First-principles data

Task: estimate the r2SCAN+rVV10 result for TlCl (I41/amd).
Answer: D_calc 6.68 g/cc, energy relative to competing phases 21 meV per atom and cohesion energy 3.00 eV per atom
In the lab, TlCl (CsCl type, Pm-3m) shows a density of 7.021 g/cm³ (powder, 300 K, X-ray diffraction). In the lab, TlCl (Pm-3m) shows a cohesive energy of 508 kJ/mol (heats of formation).

Q: What does r²SCAN give for monoclinic Ti8O15 (C2/m, monoclinic)?
A: The volume is 11.2 A^3/atom.
In experiments on Ti8O15 (P-1), the volume is 10.51 Å³/atom (diffraction).

Task: estimate the HSE06 result for Cs3Li2AlAs2Te (Cmme).
Answer: calculated energy band gap 2.22 eV

Q: What does r²SCAN give for the (010) surface of Sr6Sn2O (P21/c)?
A: The ionization energy is 1.99 eV.

Q: What does r²SCAN give for tetragonal Rb2PdSi5S12 (P4/nbm, tetragonal)?
A: The D_calc is 2.30 g/cc and the cohesion energy is 4.12 eV per atom.

Q: What does r²SCAN give for orthorhombic Ta (Pnma, orthorhombic)?
A: The ΔEf is 0.04 eV per atom.

Task: estimate the r2SCAN+D4 result for the monoclinic GeSeS(100) surface (P21/c, monoclinic).
Answer: ionization energy 6.29 eV

Task: estimate the r²SCAN result for monoclinic Mn6Fe4Ge5Si (Cm, monoclinic).
Answer: ΔEf -0.10 eV per atom

Q: What does r²SCAN give for triclinic Si39BC39Sb (P1, triclinic)?
A: The ΔEf is -0.24 eV per atom.

Q: What does r²SCAN give for monoclinic CoAl3 (C2/m, monoclinic)?
A: The bulk modulus is 131 GPa.

Task: estimate the r2SCAN+rVV10 result for Ba4Nd4Cd4HF (I-4).
Answer: volume 32.1 A^3/atom

Task: estimate the r²SCAN result for monoclinic TiSi2O6 (C2/m, monoclinic).
Answer: ΔEf -3.10 eV per atom

Task: estimate the r2SCAN, against HSE06's band edges result for P on the S site in triclinic Li7Ba6Cu3MgGe4Si2S24 (P1, triclinic).
Answer: donor CTL below the CB minimum 2.88 eV, acceptor ionization energy ΔEA from the valence band edge 1.22 eV, distance of the deepest charge transition level from the closer band edge 1.22 eV and classical energy barrier to non-radiative capture at the defect 2.60 eV

Q: What does r²SCAN give for the orthorhombic Sm2HfN3(010) surface (Fddd, orthorhombic) (remark: on (010), N next to Sm, H to N and Sm)?
A: The r²SCAN barrier height ΔE‡ for dissociating adsorbed NH3 is 0.35 eV and the transition-state energy ETS for dissociative adsorption of NH3 (r²SCAN) is -0.32 eV.

Task: estimate the PBEsol result for the (130) surface of Hf4TaN4H (I4/m).
Answer: E_surf 1.84 J m-2

Task: estimate the r2SCAN+rVV10 result for the trigonal Tl4Hf5O12(0001) surface (P-3, trigonal).
Answer: E_surf 0.21 J m-2

Task: estimate the the study of adsorption in BEEF-vdW (on RPBE's structures) result for the (001) surface of Ti2CN (P4/nmm) (slab: large).
Answer: standard deviation of the hydrogen adsorption energy over the BEEF-vdW ensemble 0.14 eV

Task: estimate the r²SCAN result for the triclinic Zn8(SeO5)(SeO4)7(1-11) surface (P1, triclinic).
Answer: E_surf 0.36 J m-2

Task: estimate the r²SCAN result for triclinic V2Mo2O7 (P-1, triclinic).
Answer: volume 10.5 A^3/atom

Task: estimate the r²SCAN result for the orthorhombic CoNi9(010) surface (Cmcm, orthorhombic).
Answer: molecular H2O adsorption energy (DFT, r2SCAN) -0.53 eV

Q: What does r²SCAN give for trigonal Ba2Sc8Mg7Zr16C19 (P-3m1, trigonal)?
A: The volume is 17.7 A^3/atom.

Task: estimate the r2SCAN+rVV10 result for tetragonal AgIn3As2Se2 (P-4m2, tetragonal).
Answer: volume 27.9 A^3/atom

Task: estimate the r²SCAN result for BaLu2S4 (Pnma).
Answer: ΔEf -2.43 eV per atom

Q: What does r2SCAN+rVV10 give for tetragonal KBaCrO3I (P4/nmm, tetragonal)?
A: The volume is 19.2 A^3/atom.